Resistivity at 300 K: theory against experiment

Hf5Ge3 (P63/mcm): calculated: PBEsol + SOC 39 μΩ cm; DFT-r2SCAN 37 μΩ cm | expt.: 190 μΩ cm (polycrystal, 293 K, four-probe); 127.7 μΩ cm
L10 MnPt: calculated: DFT-PBEsol 11 μΩ cm | expt.: 21 μΩ cm (polycrystal, 300 K)
NbO (Pm-3m): calculated: DFT-PBEsol 14.67 μΩ cm; DFT-r2SCAN 18.43 μΩ cm | expt.: 13 μΩ cm (NaCl type, 300 K); 20 μΩ cm (300 K, approximate, NbOx with x 0.98 to 1.02); 21 μΩ cm (295 K)
BaC6 (P63/mmc): calculated: DFT-r2SCAN 8.57 μΩ cm | expt.: 3.85 μΩ cm (in the basal plane, 300 K, electrical conductivity, graphite intercalation compound)